Calculations on Fe2O(PO4) [C2/c] with r²SCAN+U and PBEsol+U yield an optical permittivity ε_opt of 8.12, an ionic permittivity of 18.7, a refraction index of 2.85, a birefringence Δn of 0.925, a reflectance R (hν < Eg) of 0.231 and an electronic polarisability of 15.1 Å³ per formula unit.

Calculations on MnAl2Se2S2 [C2, monoclinic] with r²SCAN and HSE06 yield an optical permittivity ε_opt of 4.89, an ionic permittivity of 2.53, a refraction index of 2.21, a birefringence Δn of 0.019, a reflectance R (hν < Eg) of 0.142 and an electronic polarisability of 22.1 Å³ per formula unit.

With hybrid DFT (HSE06), we obtain for zircon-type NbBO4 an optical permittivity ε_opt of 5.04, a refraction index of 2.25, a birefringence Δn of 0.005, a reflectance R (hν < Eg) of 0.147 and an electronic polarisability of 7.30 Å³ per formula unit.

Calculations on InAlO3 [P63/mmc, hexagonal] with DFT (r2SCAN) yield an optical permittivity ε_opt of 3.63, an ionic permittivity of 6.25, a refraction index of 1.90, a birefringence Δn of 0.064, a reflectance R (hν < Eg) of 0.097 and an electronic polarisability of 6.06 Å³ per formula unit.

With hybrid DFT (HSE06), we obtain for ZrO2 [Pnma, orthorhombic] an optical permittivity ε_opt of 4.39, a refraction index of 2.09, a birefringence Δn of 0.078, a reflectance R (hν < Eg) of 0.125 and an electronic polarisability of 4.54 Å³ per formula unit. Experiment gives ZrO2 (baddeleyite, P21/c) a size of the birefringence of 0.07 (single crystal, at 589 nm). Experiment gives ZrO2 (phase not stated) an electronic permittivity of 4.8 (refractive index squared) and a refractive index of 2.2 (mean index).

Calculations on BiInSe2 [R3m, rhombohedral] with r²SCAN and r²SCAN+rVV10 yield an optical permittivity ε_opt of 19.0, an ionic permittivity of 45.8, a refraction index of 4.35, a birefringence Δn of 0.242, a reflectance R (hν < Eg) of 0.392 and an electronic polarisability of 23.9 Å³ per formula unit.

Calculations on CaZn2F6 [C2/m, monoclinic] with DFT (r2SCAN) yield an optical permittivity ε_opt of 2.18, an ionic permittivity of 6.84, a refraction index of 1.48, a birefringence Δn of 0.019, a reflectance R (hν < Eg) of 0.037 and an electronic polarisability of 8.20 Å³ per formula unit.

Calculations on MgSn2F6 [P21/c] with DFT (r2SCAN) yield an optical permittivity ε_opt of 2.44, an ionic permittivity of 3.13, a refraction index of 1.56, a birefringence Δn of 0.035, a reflectance R (hν < Eg) of 0.048 and an electronic polarisability of 12.9 Å³ per formula unit.

With hybrid DFT (HSE06), we obtain for NaMg(SO4)F·2H2O [P21/m, monoclinic] an optical permittivity ε_opt of 2.19, a refraction index of 1.48, a birefringence Δn of 0.022, a reflectance R (hν < Eg) of 0.037 and an electronic polarisability of 9.15 Å³ per formula unit. Measurements on it find a refractive index of 1.5 (uklonskovite, at 589 nm, greatest principal value).

Calculations on Si [P21/m] with DFT (r2SCAN) yield an optical permittivity ε_opt of 11.9, an ionic permittivity of 0.04, a refraction index of 3.45, a birefringence Δn of 0.175, a reflectance R (hν < Eg) of 0.303 and an electronic polarisability of 3.87 Å³ per formula unit. Experimentally, Si (Fd-3m) has an electronic permittivity of 12 and a refractive index of 3.42 (at 4000 nm).

With r²SCAN and HSE06, we obtain for Sr2Cu(HSeO3)2(SeO3)2 [P-1] an optical permittivity ε_opt of 3.03, an ionic permittivity of 4.04, a refraction index of 1.74, a birefringence Δn of 0.158, a reflectance R (hν < Eg) of 0.073 and an electronic polarisability of 28.9 Å³ per formula unit.

Calculations on rhodonite (MnSiO3) [P-1] with r²SCAN+U and HSE06 yield an optical permittivity ε_opt of 2.99, an ionic permittivity of 6.02, a refraction index of 1.73, a birefringence Δn of 0.014, a reflectance R (hν < Eg) of 0.072 and an electronic polarisability of 5.55 Å³ per formula unit. Measurements on it find a refractive index of 1.733 (rhodonite, at 589 nm) and a size of the birefringence of 0.011 (rhodonite, single crystal, at 589 nm).

Calculations on NaLi3(NH2)4 [I-4, tetragonal] with hybrid DFT (HSE06) yield an optical permittivity ε_opt of 2.40, a refraction index of 1.55, a birefringence Δn of 0.008, a reflectance R (hν < Eg) of 0.046 and an electronic polarisability of 10.8 Å³ per formula unit.

With hybrid DFT (HSE06), we obtain for Sr3CaSb2S [Immm, orthorhombic] an optical permittivity ε_opt of 7.71, a refraction index of 2.78, a birefringence Δn of 0.130, a reflectance R (hν < Eg) of 0.221 and an electronic polarisability of 39.9 Å³ per formula unit.

Calculations on NaBr·2H2O [P21/c, monoclinic] with hybrid DFT (HSE06) yield an optical permittivity ε_opt of 2.32, a refraction index of 1.52, a birefringence Δn of 0.019, a reflectance R (hν < Eg) of 0.043 and an electronic polarisability of 7.36 Å³ per formula unit. In experiments on it, the refractive index is 1.5192 (at 589 nm, middle principal value).

With DFT (r2SCAN), we obtain for Y2S3 [Pnma, orthorhombic] an optical permittivity ε_opt of 7.17, an ionic permittivity of 10.0, a refraction index of 2.68, a birefringence Δn of 0.087, a reflectance R (hν < Eg) of 0.208 and an electronic polarisability of 17.4 Å³ per formula unit. In the lab, Y2S3 (P21/m) shows a refractive index of 2.61 (at 589 nm).